We ran r²SCAN+DMFT at 600 K with a fixed double counting on B2 FeCo [Pm-3m] (double counting: fixed, kelvin: 600) and found that its magnetic-ion contribution to the states at the poorer edge of the DMFT gap (0 if there is no gap or a wide band sets it) is 0.00 %.

When KMgSbTe3 [P21/m] is calculated with DD-r²SCANH with spin-orbit coupling, the Eg^dir − Eg (DD-r2SCANH) is 0.20 eV.

When TaSr2O4 [I4/mmm] is calculated with r²SCAN, the modulus of rigidity is 67 GPa and the E is 174 GPa.

We ran r²SCAN on Y4N3 [C2/m] and found that its modulus of rigidity is 87 GPa and its E is 211 GPa.

When a (10-12)-oriented Mo4Nb3Ti2 surface [P-3m1] is calculated with r²SCAN, the surface energy is 2.69 J m⁻².

When a (112)-oriented SnIn2PdBa surface [I4mm] is calculated with r²SCAN, the Ead (intact H2O, r2SCAN) is -0.66 eV.

When TiGe4O10 [P-1] is calculated with r²SCAN, the atomic volume is 9.5 A^3/atom.

When zirconium triselenide (ZrSe3) [P2_1/m] is calculated with r²SCAN+D4, the atomic volume is 24.4 A^3/atom. Experimentally, ZrSe3 (P21/m) has a volume of 23.89 Å³/atom (diffraction).

We ran r²SCAN+rVV10 on a (001)-oriented V2Ti2C3 surface [C2/m] and found that its surface energy is 2.82 J m⁻².

When the (10-10) surface of Hf2SiC [P63/mmc] is calculated with r²SCAN, the E_vac − EF is 3.85 eV.

When Al8Fe4Np [I4/mmm] is calculated with r²SCAN, the atomic volume is 14.7 A^3/atom.

When alpha-BaZn2As2 [Pnma] is calculated with HSE06 with spin-orbit coupling where it matters, at 300 K, the HSE06 hole DOS mass is 0.36 m0.

We ran r²SCAN on Pd7Mn [Fm-3m] and found that its total magnetic moment per atom is 0.80 μB/atom.

We ran r²SCAN on DyFeBr [R-3m] and found that its modulus of rigidity is 14 GPa and its E is 36 GPa.

We ran r²SCAN+rVV10 on the (010) surface of CuInTeS [Cc] and found that its depth of the valence band maximum below the vacuum level in semilocal DFT is 4.96 eV and its χ (semilocal DFT) is 4.35 eV.

When a (01-12)-oriented In2Co3 surface [R-3m] is calculated with r²SCAN, the E_vac − EF is 4.35 eV.